DFT results

ZrNbN2 [I41/amd], +3% biaxial strain in the (001) plane by PET-OMAD-S (machine-learned potential) → E$_{strain}$ 35.25 meV per atom, half-trace of the in-plane stress tensor (compression negative) 15.79 GPa
K$_2$LaAlTe$_4$ [C2/m, no. 12] by DFT-PBE → θ$_D$ from the mean sound velocity 185.1 K
CdHg$_2$ZnTe$_4$ [Pmm2, no. 25], -1.2% uniaxial strain along [001] by DFT-r2SCAN → E$_{strain}$ 0.417 meV per atom, uniaxial tensile stress (negative in compression) -0.314 GPa
Ag2MnI6O18 [P3] by PBE+U → volume 16.7 A^3/atom
zinc-blende AlN by HSE06@PBE → calculated band gap 4.61 eV; vs measured: band gap 5.34 eV (zincblende)
CsI [Fm-3m], +3% biaxial strain in the (111) plane, other dimensions held by PBE+D3(BJ) → mean clamped-ion dielectric constant 2.743, static refractive index n(0) averaged over directions 1.656, birefringence Δn (n$_e$ − n$_o$) -0.006; vs measured: unstrained CsI (Pm-3m): electronic permittivity 3 (table mostly at 300 K), refractive index 1.84 (at 420 nm, Na-activated scintillator)
Sc$_2$PCl$_3$ [P4/mmm, no. 123], on the lattice of Sc2PBr3 by revPBE → electronic density of states near the Fermi level (within about 0.2 eV) 0.370 states/eV per atom
ZrVW [Imma, no. 74], +2.4% biaxial strain in the (010) plane, other dimensions held by DFT-PBEsol → electronic density of states near the Fermi level (within about 0.2 eV) 1.335 states/eV per atom
Hf3GeO8 [Amm2] by DFT-PBE → conduction-band effective mass 0.62 m_e
In$_3$Sn [C2/m, no. 12] by DFT-PBE → ⟨v$_F$⟩ 10.40 10⁵ m/s
Ti$_6$AlSiC$_4$ [P-6m2, no. 187], +3% biaxial strain in the (0001) plane, other dimensions held by r²SCAN+D3(BJ)-ATM → E$_{strain}$ 30.39 meV per atom, half-trace of the in-plane stress tensor (compression negative) 12.52 GPa
CsCl-type RbI [Pm-3m, no. 221], on the lattice of KI by DFT-r2SCAN (remark: without LO-TO splitting) → highest-frequency Γ mode without LO–TO splitting 82 1/cm; vs measured: RbI (Fm-3m): highest zone-centre phonon 76 cm⁻¹ (film, far-infrared transmission)
InAu$_7$O$_4$ [C2/m, no. 12] by DFT-PBE (remark: doubtful) → calculated band gap 0.28 eV
CoPd$_2$NiGe$_4$ [Pm, no. 6] by DFT-PBE → volume 15.0 A^3/atom
ZnTeCl [P2$_1$/m, no. 11] by r²SCAN+D3(BJ) (remark: doubtful) → electronic density of states near the Fermi level (within about 0.2 eV) 0.138 states/eV per atom
BaGeSi$_3$O$_9$ [P-6c2, no. 188] by DFT-PBE → calculated E$_g$^dir 4.158 eV
C, free-standing 2D crystal, -1% uniaxial strain in its plane, at right angles to a shortest lattice vector by GFN1-xTB (tight binding) (remark: doubtful: the k-mesh, or the interpolation on it, may be too coarse; without LO-TO splitting) → highest-frequency Γ mode without LO–TO splitting 1547 1/cm
AlGa$_2$SbAs$_2$ [P3m1, no. 156], +1% biaxial strain in the (10-10) plane by DFT-PBEsol → E$_{strain}$ 1.674 meV per atom, half-trace of the in-plane stress tensor (compression negative) 1.202 GPa
CrBSnO$_5$ [P3$_1$21, no. 152] by DFT-r2SCAN → magnetic moment 0.12 μB/atom
BaSrTi$_2$O$_6$ [P4mm, no. 99], -1% biaxial strain in the (110) plane by PET-OMAD-S (machine-learned potential) → E$_{strain}$ 2.251 meV per atom, half-trace of the in-plane stress tensor (compression negative) -2.958 GPa
FePt2Pd [P4/mmm], on the lattice of FePt2Ni by DFT-PBEsol → electronic density of states near the Fermi level (within about 0.2 eV) 1.123 states/eV per atom, ⟨v$_F$⟩ 3.231 10⁵ m/s, near-E$_F$ spin polarization -37.08 %, max. atomic spin moment m$_s$ 3.049 μ_B
ordered Sn$_{0.5}$Ge$_{0.25}$Si$_{0.25}$ [P-4m2, no. 115] by DFT-PBEsol → frequency of the lowest Γ-point optical mode (negative values denote imaginary frequencies) 57.99 1/cm
TaNbMo2 [P2/m] by DFT-PBEsol → minimum distance from Ta to its nearest neighbors 2.745 Å, distance from Ta to its farthest first-shell neighbor 2.802 Å
SnGe2SiO8 [Pmmm] by HSE06@PBE → calculated band gap 3.72 eV